[GGA-PBEsol] FeSi2 (space group P4/mmm), +1% axial strain in the [001] direction (remark: without LO-TO splitting): highest Γ-point phonon frequency = 535 cm⁻¹
[GGA-PBEsol] HfVSe4 (space group P2/m): mean density of states in a window of roughly ±0.2 eV centred on E_F = 0.487 states/eV per atom, near-E_F spin polarization = 75.36 %, largest local spin magnetic moment μ_spin = 1.529 μ_B
[MS1] BaLaZr2O5 (space group P4/mmm), keeping the BaLaTi2O5 lattice: theoretical band gap = 0.00 eV
[Stillinger-Weber (force field)] Cd4S3Te (space group Cm): G_H = 33.55 GPa, VRH Young's modulus = 83.90 GPa, Poisson's ratio (Voigt–Reuss–Hill average) = 0.250, isotropic aggregate V_P = 4.405 km s⁻¹, polycrystalline shear wave velocity = 2.542 km s⁻¹, elastic Debye temperature θ_D = 280.4 K
[SevenNet-l3i5 (machine-learned potential)] Ba4PbO5 (space group I4): ΔE_f = -2.23 eV atom⁻¹
[HSE] ramsdellite TiO2, 5 GPa: lattice parameter a = 9.215 Å, b = 2.933 Å, lattice constant c = 4.779 Å, calculated density = 4.107 g cm⁻³, avg. NN distance r_NN = 1.864 Å, shortest Ti–neighbor distance in the first coordination shell = 1.852 Å [measured: TiO2 (Pnma): a = 9.459, b = 2.958, c = 4.902 Å (diffraction, on the paper's own axes); TiO2 (TiO2-R (ramsdellite), Pnma) at ambient pressure: density = 3.87 g/cm³]
[r2SCAN+D3(BJ)-ATM] Ba2Ag2SeTeF2 (space group P4mm): hole effective mass (harmonic mean over directions) = 0.602 m_e
[PET-OMat-S (machine-learned potential)] Cu3Au-type TiPt3, 12 GPa: atomic volume = 14.7 Å^3/atom [measured: TiPt3 (Pm-3m) at ambient pressure: volume = 14.80 Å³/atom (diffraction)]
[vdW-DF2] In5GaP2Bi4 (space group C2): ΔE_f = -0.06 eV atom⁻¹
[r2SCAN+D3(BJ)-ATM] Ba2LuO3F (space group P4/nmm) (remark: doubtful: it includes the strain energy of another functional's geometry): ΔE_f = -3.54 eV atom⁻¹
[GGA-PBEsol] Ga3As3Te4Se2 (space group P-1): ΔE_f = -0.10 eV atom⁻¹
[vdW-DF3-opt1] Cs2AlH5 (space group P4/mmm): atomic volume = 18.9 Å^3/atom
[r²SCAN] AlInO2 (space group I4mm), -1% uniaxial strain along [110]: energy relative to the unstrained structure = 1.332 meV atom⁻¹, longitudinal stress in uniaxial tension (+) or compression (−) = -2.859 GPa
[GGA-PBEsol] ScGa2AlN4 (space group Pmm2): bulk modulus K = 176 GPa
[r²SCAN] Cd2SSe (space group I41/amd), -0.75% biaxial strain parallel to (001): lowest optical-branch frequency at the BZ center (negative for an imaginary mode) = 52.38 cm⁻¹
[HSE] TaNb2Pd6Al3 (space group Cmmm): ΔE_f = -0.72 eV atom⁻¹
[GGA-PBEsol] SrPb4Se2S3 (space group Immm) (remark: without LO-TO splitting): highest Γ-point phonon frequency = 221 cm⁻¹
[r²SCAN] CsVTe3 (space group C2221): atomic volume = 35.3 Å^3/atom
[HSE03+SOC] Ta2Mn (space group I4/mmm): lowest optical-branch frequency at the BZ center (negative for an imaginary mode) = 149.7 cm⁻¹
[GGA-PBEsol] chalcopyrite AgInSe2, +1% biaxial strain parallel to (110): atomic volume = 27.5 Å^3/atom [measured: unstrained AgInSe2 (I-42d): volume = 27.00 Å³/atom (diffraction)]
[r2SCAN+D3(BJ)] ZnTlF6 (space group P-1): mean density of states in a window of roughly ±0.2 eV centred on E_F = 0.601 states/eV per atom
[GAM] Cd4Hg3S6Se (space group R3m): atomic volume = 28.1 Å^3/atom
[PET-OMat-S (machine-learned potential)] B5PAs2Sb2 (space group Imm2): elastic Debye temperature θ_D = 575.2 K
[HSE] MgCd3SeSTe2 (space group Pm): calculated density = 4.952 g cm⁻³, avg. NN distance r_NN = 2.633 Å, lattice parameter a = 7.633 Å, b = 4.432 Å, lattice constant c = 7.637 Å, angle β between the conventional lattice vectors a and c = 109.2 deg
[HSE] TaNb3P4 (space group Cm): theoretical band gap = 0.00 eV
[SOGGA] MoO2 (space group Fm-3m): atomic volume = 9.7 Å^3/atom [measured: MoO2 (P21/c): volume = 10.96 Å³/atom (diffraction)]
[GGA-PBEsol] SrPb2Te3 (space group P-3m1): elastic Debye temperature θ_D = 184.8 K
[GGA-PBEsol] V6Ga2C (space group Immm): ΔE_f = -0.32 eV atom⁻¹
[r2SCAN+D3(BJ)] Pt3SeS3Te2 (space group P3m1): lattice parameter a = 3.758 Å, lattice constant c = 15.08 Å, calculated density = 9.143 g cm⁻³, avg. NN distance r_NN = 2.511 Å, shortest Te–neighbor distance in the first coordination shell = 2.612 Å, first-shell Te bond distance (max.) = 2.613 Å
[DFT-LDA] CaF2 (space group Fm-3m), Immm starting geometry: relative energy (fluorite-type polymorph taken as zero) = 0.000 meV atom⁻¹
[evGW0@r2SCAN] MgH2CdO2Cl2 (space group P3m1): theoretical minimum vertical band gap = 5.621 eV
[MS-PBEl] LuB (space group P21/m): mean density of states in a window of roughly ±0.4 eV centred on E_F = 0.577 states/eV per atom